RbMgN3O6 in R3, #146 by DFT-PBEsol -> lowest optical phonon at the zone centre (negative if imaginary) 76.40 cm⁻¹, mean electronic relative permittivity 2.839, long-wavelength refractive index (mean over directions) 1.685, birefringence (extraordinary less ordinary index) -0.017
RbAsCl3F in P1, #1 by SevenNet-l3i5 (machine-learned potential) (remark: doubtful: it relaxed to a cell whose proportions differ from the given one's by over 8%) -> lowest optical phonon at the zone centre (negative if imaginary) 41.93 cm⁻¹
barium hexafluoroplumbate (BaPbF6) in R-3, #148 by DFT-r2SCAN -> lowest optical phonon at the zone centre (negative if imaginary) 91.27 cm⁻¹, mean electronic relative permittivity 2.585, long-wavelength refractive index (mean over directions) 1.608, birefringence (extraordinary less ordinary index) 0.057
Pd2CoAu in P4/mmm, #123 by PET-OMat-S (machine-learned potential) -> lowest optical phonon at the zone centre (negative if imaginary) 75.77 cm⁻¹
LaGa3 in Pmmn, #59 by PET-OMAD-S (machine-learned potential) -> lowest optical phonon at the zone centre (negative if imaginary) 75.42 cm⁻¹
Nb4C2SnS in P-6m2, #187 by PET-OMat-S (machine-learned potential) -> lowest optical phonon at the zone centre (negative if imaginary) 81.24 cm⁻¹
Sr2CdO3 in Immm, #71, at the lattice parameters of Ca2CdO3 by DFT-PBEsol -> lowest optical phonon at the zone centre (negative if imaginary) 120.4 cm⁻¹, mean electronic relative permittivity 4.517, long-wavelength refractive index (mean over directions) 2.125
TaV2N in C2/m by rev-vdW-DF2 -> lowest optical phonon at the zone centre (negative if imaginary) 166.0 cm⁻¹
ScCu4Cd in F-43m, #216 by PET-OMAD-S (machine-learned potential) -> lowest optical phonon at the zone centre (negative if imaginary) 104.9 cm⁻¹
rhombohedral LAO in R-3c, #167, +1.5% shear, axes [1-100] and [11-20] by DFT-r2SCAN -> lowest optical phonon at the zone centre (negative if imaginary) 37.58 cm⁻¹, mean electronic relative permittivity 4.396, long-wavelength refractive index (mean over directions) 2.097; vs measured: unstrained LaAlO3 (R-3c): refractive index 2 (at 1240 nm, spectroscopic ellipsometry); unstrained LaAlO3 (perovskite, R-3c): electronic permittivity 4.51 (single crystal, FTIR reflectivity with factorized TO-LO fit)
Mg6NiPtPd4 in I4/mmm, #139, +1.6% uniaxial deformation along [001] by DFT-r2SCAN -> lowest optical phonon at the zone centre (negative if imaginary) 81.83 cm⁻¹
Nb2MnRu in Fm-3m by DFT-PBEsol -> lowest optical phonon at the zone centre (negative if imaginary) 180.2 cm⁻¹
CrCu4In in F-43m, #216 by DFT-r2SCAN -> lowest optical phonon at the zone centre (negative if imaginary) 91.43 cm⁻¹
Sc2S in P-3m1, #164 by DFT-PBEsol -> lowest optical phonon at the zone centre (negative if imaginary) 179.9 cm⁻¹
Sn2TiSe4Te2 in C2/m, #12 by rVV10 -> lowest optical phonon at the zone centre (negative if imaginary) -94.65 cm⁻¹
RbTlSn2Cl6 in R3 by DFT-r2SCAN (remark: doubtful: it relaxed to a cell whose proportions differ from the given one's by over 8%) -> lowest optical phonon at the zone centre (negative if imaginary) 35.30 cm⁻¹, mean electronic relative permittivity 3.452, long-wavelength refractive index (mean over directions) 1.858
ScZrN2 in R-3m, #166 by DFT-r2SCAN -> lowest optical phonon at the zone centre (negative if imaginary) 199.1 cm⁻¹, resistivity from phonons at 300 K (in the basal plane) 13.03 μΩ cm, resistivity from phonons at 300 K (along c) 14.06 μΩ cm, electron-phonon coupling constant λ 0.508, electrons' mean free path at 300 K 8.075 nm
CsKRb2Mg4P4 in I4mm, #107 by DFT-PBEsol -> lowest optical phonon at the zone centre (negative if imaginary) 64.24 cm⁻¹, mean electronic relative permittivity 6.392, long-wavelength refractive index (mean over directions) 2.528, birefringence (extraordinary less ordinary index) -0.244
AuGaTe2 in I-42d, #122, at the lattice parameters of AuAlTe2 by DFT-r2SCAN -> lowest optical phonon at the zone centre (negative if imaginary) 19.37 cm⁻¹
HfSn2S6 in R-3, #148 by r2SCAN+D3(BJ) -> lowest optical phonon at the zone centre (negative if imaginary) 33.01 cm⁻¹
Sc3ZnO in P6_3/m, #176 by DFT-PBEsol -> lowest optical phonon at the zone centre (negative if imaginary) 36.09 cm⁻¹
ZrVNb2N4 in Pmm2 by DFT-PBEsol -> lowest optical phonon at the zone centre (negative if imaginary) 164.3 cm⁻¹, electron-phonon coupling constant λ 0.526, electrons' mean free path at 300 K 3.641 nm
Pb3SnS4 in P4/mmm, #123 by PET-OMat-S (machine-learned potential) -> lowest optical phonon at the zone centre (negative if imaginary) -81.14 cm⁻¹
Ti2Mo2C3 in C2/m by PET-OMat-S (machine-learned potential) -> lowest optical phonon at the zone centre (negative if imaginary) 179.7 cm⁻¹